DFT results

## Cu5RuO4 (space group P-1)
DFT-r2SCAN results
D<sub>calc</sub>: 6.90 g/cm^3
signed distance to the hull of all other phases (positive above): 48 meV atom⁻¹
cohesive energy E<sub>c</sub>: 4.33 eV per atom
total DOS at the Fermi energy: 0.21 per eV per atom

## monoclinic Mg3 Sb4 Sc1 Ti1 (space group C2)
r²SCAN+rVV10 results
enthalpy of formation: -0.60 eV per atom

## tetragonal Mg1 Sb2 Sn1 (space group P-4m2)
DFT-HSE06 results
computed smallest direct gap: 0.30 eV
computed E<sub>g</sub>^SOC: 0.08 eV

## Ta9Ir2Cu (space group P-3c1), (01-12) surface
DFT-r2SCAN results
surface formation energy: 3.10 J m-2

## MnTiIrO6 (space group P312)
r²SCAN+U results
largest atomic magnetic moment: 3.64 μB
magnetisation μ<sub>0M</sub>: 0.25 T
magnitude of the spin polarisation P at the Fermi energy: 100 %
energy advantage of parallel spin alignment over the best alternative arrangement: 40 meV per magnetic atom

## monoclinic SbO<sub>2</sub> (antimony dioxide) (space group C2)
DFT-r2SCAN results
D<sub>calc</sub>: 4.95 g/cm^3
signed distance to the hull of all other phases (positive above): 162 meV atom⁻¹
cohesive energy E<sub>c</sub>: 4.08 eV per atom
observed: SbO2 (cervantite, Pna21): density 6.5 g/cm³ (typical value for natural mineral); SbO2 (phase not stated): cohesive energy 4.1853 eV per atom (0 K)

## tetragonal Pm1 Sn3 U1 (space group P-4m2)
DFT-r2SCAN results
remark: 4f moments left out
magnetic moment per atom: 0.00 Bohr magnetons per atom

## (0001) trigonal Am1 La5 Pu1 Th8 surface (space group P3m1)
DFT-r2SCAN results
surface formation energy: 0.73 J m-2

## cubic Ga<sub>2</sub>O<sub>3</sub> (gallium sesquioxide) (space group Im-3m)
DD-RSH-CAM with spin-orbit coupling results
computed bandgap: 4.57 eV
observed: Ga2O3 (β, C2/m): band gap 4.85 eV

## In2SiO3 (space group I-42m)
DFT-r2SCAN results
D<sub>calc</sub>: 5.13 g/cm^3
signed distance to the hull of all other phases (positive above): 130 meV atom⁻¹
cohesive energy E<sub>c</sub>: 4.91 eV per atom
total DOS at the Fermi energy: 0.22 per eV per atom

## (BF3)(PF3) (space group Pna21)
r²SCAN+rVV10 results
D<sub>calc</sub>: 2.25 g/cm^3
signed distance to the hull of all other phases (positive above): 21 meV atom⁻¹
cohesive energy E<sub>c</sub>: 4.65 eV per atom

## ZnW2O6 (space group Pmn21)
r²SCAN+U results
modulus of rigidity: 74 GPa
E: 191 GPa

## monoclinic Mg1 Mo3 O6 (space group Cm)
DFT-HSE06 results
computed smallest direct gap: 1.15 eV

## trigonal Gd1 O4 Zn3 (space group P3)
DFT-r2SCAN results
remark: the magnetic order is undecided
largest atomic magnetic moment: 6.84 μB
magnetisation μ<sub>0M</sub>: 0.09 T
magnitude of the spin polarisation P at the Fermi energy: 4 %
energy advantage of parallel spin alignment over the best alternative arrangement: -4 meV per magnetic atom

## LaCoHf2N4 (space group P2/c)
DFT-r2SCAN results
largest atomic magnetic moment: 2.01 μB
magnetisation μ<sub>0M</sub>: 0.00 T
energy advantage of parallel spin alignment over the best alternative arrangement: -29 meV per magnetic atom

## rhombohedral B1 Ir3 (space group R-3c)
DFT-r2SCAN results
magnetic moment per atom: 0.00 Bohr magnetons per atom

## triclinic B2 C1 O6 Sb1 (space group P-1)
r²SCAN+rVV10 results
magnetic moment per atom: 0.00 Bohr magnetons per atom

## Ca4HfAs4 (space group Cc)
DFT-r2SCAN results
enthalpy of formation: -1.28 eV per atom

## BiPtTiO6 (space group P-3)
r²SCAN+rVV10 results
magnetic moment per atom: 0.00 Bohr magnetons per atom

## orthorhombic N4 Ta1 Tb1 Ti1 (space group Pnma)
DFT-r2SCAN results
D<sub>calc</sub>: 8.55 g/cm^3
signed distance to the hull of all other phases (positive above): -22 meV atom⁻¹

## tetragonal Fe8 Tb1 V4 (space group I4/mmm)
DFT-r2SCAN results
enthalpy of formation: -0.04 eV per atom

## SrRu2O6 (space group P-31m)
DFT-HSE06 results
computed bandgap: 2.35 eV
observed: band gap 0.4 eV (single crystal, 10 K, Ru L3 RIXS)

## tetragonal Cd3 Ge5 Mg2 P10 (space group I-4)
DFT-HSE06 results
enthalpy of formation: -0.25 eV per atom

## rhombohedral Ag1 O2 Y1 (space group R-3m)
DFT-r2SCAN results
enthalpy of formation: -2.48 eV per atom